How well do first-principles methods describe CsPrMo2O8 (Pccm)?

### Volume
| source | value | notes |
|---|---|---|
| HSE | 17.57 Å³/atom | calculated |
| r²SCAN | 17.21 Å³/atom | calculated |
| experiment | 16.91 Å³/atom | diffraction |